compound  symmetry  system  expt.  theory  result
B12 Zr1  Fm-3m, cubic  -  volume 7.81 Å³/atom (140 K, diffraction)  OFR2  atomic volume 7.8 Å3/atom
Mn6FeGaO2  Fm-3m  -  -  LDA (VWN)  density of states within about 0.2 eV of the Fermi energy 0.680 states/eV per atom; spin polarization near the Fermi level -17.02 %; largest local magnetic moment (spin contribution) 2.886 Bohr magnetons
Au1 Mn5  P-62m, hexagonal  -  -  SevenNet-l3i5 (machine-learned potential)  bulk modulus B_0 30 GPa
Al3 Co6 Hf2 Mo1  P4/mmm, tetragonal  -  -  r2SCAN  net magnetization 0.46 μB per atom
Co3 Ni5  P4/mmm, tetragonal  -  -  EAM (force field)  G_VRH 76.97 GPa; modulus of elasticity (Hill average) 202.1 GPa; elastic constant C11 310.8 GPa; elastic constant C12 78.61 GPa; elastic constant C13 151.9 GPa; elastic constant C33 233.6 GPa
Cd2 La1 Ni1  Cmcm, orthorhombic  -  -  BEEF-vdW  density of states within about 0.2 eV of the Fermi energy 0.524 states/eV per atom
Au2 Bi1 F8 Sr1  P-1, triclinic  -  -  PBEsol  atomic volume 16.1 Å3/atom
PtPd2Zn6  C2/m  -0.75% biaxial strain in the (001) plane  -  r2SCAN  atomic volume 14.0 Å3/atom